Simulation summary

With r2SCAN+rVV10, we obtain for hexagonal RhSrP [#187] a density of 5.77 g/cm³, an energy above competing phases of 124 meV/atom, a cohesive energy of 4.79 eV/atom and a states at Fermi level of 0.83 per eV per atom.
With r2SCANh, we obtain for cubic Cu3Li5Se4 [#215] a formation energy of -0.97 eV per atom.
Calculations on Bi2AlCrO6 [Pc] with r2SCAN+U yield a theoretical band gap of 2.82 eV.
Calculations on monoclinic MgAcPTe [#14] with HSE06 yield a theoretical least direct gap of 1.43 eV.
With r2SCAN, we obtain for orthorhombic magnesium thioaluminate [#31] a volume of 22.1 Å³ per atom. Experiment gives MgAl2S4 (Pnma) a volume of 19.10 Å³/atom (diffraction).
Calculations on monoclinic NiCrO5P [#15] (transition: Curie) with r2SCAN+U fit to orders yield a mean-field Curie temperature by the fit to orders of 74 K, a Curie-Weiss temperature by the fit to orders of -46 K, a magnon bandwidth by the fit to orders of 18 meV and a spin-wave stiffness by the fit to orders of 63 meV Å².
Calculations on triclinic Ni2Li11N5 [#1] with r2SCAN yield a density of 2.09 g/cm³, an energy above competing phases of 13 meV/atom and a cohesive energy of 3.24 eV/atom.
Calculations on LiRaAs [P63/mmc] with HSE06 yield a theoretical least direct gap of 1.30 eV.
With r2SCAN+rVV10, we obtain for tetragonal CoCsP [#129] a density of 4.25 g/cm³, an energy above competing phases of -1 meV/atom, a cohesive energy of 3.60 eV/atom and a states at Fermi level of 0.46 per eV per atom.
Calculations on HfCuGa [P63/mmc] with r2SCAN yield a density of 10.80 g/cm³, an energy above competing phases of 44 meV/atom, a cohesive energy of 4.79 eV/atom and a states at Fermi level of 0.62 per eV per atom.
Calculations on orthorhombic Be3CuNa2P3 [#44] with PBE yield a density of 2.83 g/cm³, an energy above competing phases of 56 meV/atom and a cohesive energy of 3.37 eV/atom.
Calculations on tetragonal BiMgNa [#129] with r2SCAN+rVV10 yield a density of 5.01 g/cm³, an energy above competing phases of -97 meV/atom and a cohesive energy of 2.35 eV/atom.
Calculations on La2NiPtO6 [P21/c] with PBE yield a formation energy of -2.06 eV per atom.
Calculations on trigonal Be2YbAs2 [#164] with r2SCAN yield a density of 6.58 g/cm³, an energy above competing phases of -116 meV/atom, a cohesive energy of 3.83 eV/atom and a states at Fermi level of 0.20 per eV per atom.
With r2SCAN+U, we obtain for monoclinic MnCuBr4 [#10] (remark: the magnetic order is undecided) a magnetic moment of 0.00 μB per atom.
Calculations on ScCoH6 [R-3m] with r2SCAN yield a density of 3.55 g/cm³ and a cohesive energy of 3.09 eV/atom.